Crystal & Symmetry & Case & Functional & Remark & Result & measured \\
\hline
CNZr2 & P4/mmm, #123 & 1 + 1 superlattice & BLYP & - & density of states within about 0.4 eV of the Fermi level 0.272 states/eV per atom; Drude plasma energy (mean over directions) 5.816 eV; Drude plasma energy (in the basal plane) 5.701 eV; Drude plasma energy (along c) 6.041 eV; resistivity times mean free path, ρλ (mean over directions) 11.77 10⁻¹⁶ Ω m²; resistivity times mean free path, ρλ (in the basal plane) 12.07 10⁻¹⁶ Ω m² & - \\
rock-salt RbF & Fm-3m & at 2 GPa & DFT (PBE) & doubtful & hole mass (harmonic mean over directions) 2.402 m_e & - \\
AuLi & P63/mmc & - & RPBE & - & volume 19.1 Å³/atom & - \\
HfN4V3 & P4/mmm, #123 & - & DFT (r2SCAN) & - & elastic constant C33 541.5 GPa; elastic constant C44 127.5 GPa; Poisson's ratio (Hill average) 0.270; longitudinal speed of sound in a polycrystal 7.692 km/s; transverse speed of sound in a polycrystal 4.320 km/s; elastic Debye temperature 674.4 K & - \\
cubic ILi & - & -0.75% biaxial strain in the (001) plane & DFT (PBEsol) & - & volume 25.4 Å³/atom & unstrained ILi (Fm-3m): volume 27.00 Å³/atom (diffraction) \\
ScGa2AlN4 & Cmmm & - & DFT (PBEsol) & - & shear modulus (Hill average) 150.2 GPa; Young's modulus (Hill average) 369.8 GPa; Poisson's ratio (Hill average) 0.231; longitudinal speed of sound in a polycrystal 8.620 km/s; transverse speed of sound in a polycrystal 5.097 km/s & - \\
BiS2Tl & R-3m, #166 & - & DFT (r2SCAN) & - & volume 27.2 Å³/atom & volume 26.59 Å³/atom (295 K, diffraction) \\
LiS2Sc & R-3m, #166 & - & DFT (PBEsol) & - & bulk modulus 60 GPa & - \\
GaN3Sc2 & Immm, #71 & - & MACE-MPA-0 (machine-learned potential) & - & volume 10.9 Å³/atom & - \\
YAg2Sn & Fm-3m & - & PET-OMAD-S (machine-learned potential) & - & elastic constant C11 77.65 GPa; elastic constant C12 77.71 GPa; elastic constant C44 37.10 GPa & - \\
rock-salt HfC & Fm-3m & - & DFT (PBEsol) & - & lattice constant a 4.607 Å; density 12.94 g/cm³; mean distance to the nearest neighbour 2.304 Å; shortest distance from C to its first shell of neighbours 2.304 Å; longest distance from C to its first shell of neighbours 2.304 Å & a = 4.638 Å (fcc), density 12.7 g/cm³ (face-centred cubic, theoretical density) \\
MgZnSSe & P3m1 & at 6 GPa & PET-MAD-S 1.6+D3(BJ) (machine-learned potential) & - & mean lattice thermal conductivity at 300 K 10.67 W/(m K); lattice thermal conductivity across the c axis at 300 K 11.32 W/(m K); lattice thermal conductivity along the c axis at 300 K 9.358 W/(m K); mean lattice thermal conductivity at 300 K with a single isotope of each element 11.27 W/(m K) & - \\